Q: What does PBEsol+DMFT give for rhombohedral perovskite LaCoO3?
A: The calculated bandgap energy is 0.00 eV.
In experiments on it, the band gap is 0.3 eV.

Task: estimate the r²SCAN result for MgNbNi2 (P4/mmm, tetragonal).
Answer: crystallographic density D_x 7.024 g/cm³, average nearest-neighbor distance 2.645 Å, unit cell dimension a 2.814 Å, c lattice constant 7.004 Å and mean Ni-site bond distance (CN = 12) 2.705 Å

Task: estimate the HSE12 result for SiSeS (I2_12_12_1, orthorhombic) (remark: doubtful: it includes the strain energy of another functional's geometry).
Answer: energy of mixing ΔE_mix (reference states: SiS2 and SiSe2, both in space group I-42d) 7.061 meV per atom

Q: What does GGA-PBEsol give for Ti8Mo2NiPt (I4/mmm, tetragonal) (-0.75% biaxial strain parallel to (100))?
A: The c lattice constant is 18.68 Å, the crystallographic density D_x is 7.560 g/cm³, the average nearest-neighbor distance is 2.649 Å, the minimum first-shell distance around Ti is 2.645 Å, the longest Ti bond length in the first coordination shell is 3.187 Å and the strain perpendicular to the (100) plane is 0.853 %.

Task: estimate the GGA-PBEsol result for ordered Sn0.5Ge0.5As (I-42d, tetragonal).
Answer: density of states N(E) averaged over approximately E_F ± 0.2 eV 0.300 states/eV per atom

Task: estimate the r²SCAN result for Zr3In (P6_3/mmc, hexagonal).
Answer: lowest optical-branch frequency at the BZ center (negative for an imaginary mode) 91.61 cm-1

Task: estimate the r2SCAN+D3(BJ) result for Zr2Cu2GeSiAs2 (P-4m2, tetragonal).
Answer: ΔH_f -0.71 eV per atom

Task: estimate the GW (G0W0 from HSE06) result for half-Heusler ZrNiGe (F-43m, cubic).
Answer: calculated direct band gap 1.960 eV

Task: estimate the LDA result for chalcopyrite-type CuPN2 (uniaxially strained by -3.6% along [001], zero transverse strain).
Answer: calculated direct band gap 2.071 eV

Task: estimate the r2SCANh result for InAlB2As4 (Pmm2, orthorhombic).
Answer: calculated bandgap energy 0.82 eV

Q: What does WC give for BeAl2Te2Se2 (P1, triclinic) (remark: doubtful: it includes the strain energy of another functional's geometry)?
A: The ΔH_f is -0.59 eV per atom.

Task: estimate the PET-OMat-S (machine-learned potential) result for WCo3AlCu (I4/mmm, tetragonal).
Answer: bulk modulus 191 GPa

Task: estimate the LDA (VWN) result for vacancy-ordered double perovskite Cs2TeCl6 (Fm-3m).
Answer: calculated bandgap energy 2.56 eV
In the lab, it shows an optical gap of 2.51 eV (powder, optical absorption edge).

Q: What does SevenNet-0 (machine-learned potential) give for Ba2CdTe2F2 (P-4m2, tetragonal) (remark: without LO-TO splitting)?
A: The maximum zone-center phonon frequency (no LO-TO splitting) is 236 cm-1.

Q: What does SevenNet-l3i5 (machine-learned potential) give for HfCo4Pt (F-43m, cubic)?
A: The lowest optical-branch frequency at the BZ center (negative for an imaginary mode) is 70.14 cm-1.

Q: What does r²SCAN give for Ba2MgB2O6 (R-3m, rhombohedral) (remark: without LO-TO splitting)?
A: The maximum zone-center phonon frequency (no LO-TO splitting) is 1229 cm-1.

Task: estimate the GGA-PBEsol result for Sn3SeTe2 (Immm, orthorhombic).
Answer: ΔH_f -0.33 eV per atom

Task: estimate the r2SCAN+D3(BJ)+SOC result for GaAl3N2As2 (Cmm2).
Answer: ΔH_f -0.61 eV per atom

Task: estimate the optB88-vdW result for MgCd5Se4Te2 (P31m) (remark: doubtful: it includes the strain energy of another functional's geometry).
Answer: ΔH_f -0.64 eV per atom

Task: estimate the GGA-PBEsol result for Ca2CdSe2F2 (P-4m2, tetragonal).
Answer: ΔH_f -2.40 eV per atom

Q: What does r²SCAN give for Ir2CuPtAl4 (C222)?
A: The density of states N(E) averaged over approximately E_F ± 0.4 eV is 0.302 states/eV per atom, the highest Γ-point phonon frequency of the simulation cell is 481.4 cm-1 and the energy of mixing ΔE_mix (reference states: IrCuAl2 and IrPtAl2, both in space group Cmme) is -29.24 meV per atom.

Q: What does M06-HF give for Ba2ZnO3 (Immm, orthorhombic) (fixed Sr2ZnO3 cell)?
A: The calculated bandgap energy is 7.89 eV.

Q: What does GGA-PBEsol give for Sr2CdO3 (Imm2, orthorhombic) (+2.4% biaxial strain parallel to (001), zero out-of-plane strain) (remark: doubtful: the cells may differ in a second way, such as a distortion that only some of them made, so their differences needn't come from the stated change; without LO-TO splitting)?
A: The maximum zone-center phonon frequency (no LO-TO splitting) is 446 cm-1.

Task: estimate the r2SCAN+D3(BJ) result for GeGaAsSe (P3m1, trigonal) (fixed GeGaAsS cell).
Answer: average nearest-neighbor distance 2.417 Å and mean Se-site bond distance (CN = 3) 2.430 Å

Q: What does HSE06 give for SrAuP (P-6m2, hexagonal)?
A: The ΔH_f is -0.95 eV per atom.

Q: What does r²SCAN give for B11 TiAu (P4/nmm)?
A: The intrinsic resistivity at 300 K is 16.1 μΩ·cm.

Task: estimate the r²SCAN result for Rb2H2Te (C2/c, monoclinic) (+0.8% biaxial strain parallel to (100)) (remark: without LO-TO splitting).
Answer: maximum zone-center phonon frequency (no LO-TO splitting) 4295 cm-1

Task: estimate the GGA-PBEsol result for CoNiSi2 (Pmc2_1, orthorhombic).
Answer: average volume per atom 11.6 Å³ per atom

Q: What does GGA-PBEsol give for MgCu2Sn (Fm-3m, cubic)?
A: The density of states N(E) averaged over approximately E_F ± 0.2 eV is 0.276 states/eV per atom, the Fermi-surface average of v_F is 8.897 10⁵ m/s, the second-order elastic constant C11 is 86.39 GPa, the second-order elastic constant C12 is 92.07 GPa and the second-order elastic constant C44 is 35.67 GPa.

Task: estimate the HSE06 result for Ba2Cd2As2O (I4/mmm, tetragonal).
Answer: lowest optical-branch frequency at the BZ center (negative for an imaginary mode) 29.12 cm-1

Task: estimate the WC result for MgLi5 (P-62m, hexagonal).
Answer: density of states N(E) averaged over approximately E_F ± 0.2 eV 0.465 states/eV per atom

Task: estimate the r²SCAN result for Na2RuBr6 (Fm-3m).
Answer: density of states N(E) averaged over approximately E_F ± 0.2 eV 0.555 states/eV per atom, spin polarisation near the Fermi level -100 % and largest atomic spin magnetic moment 1.435 μ_B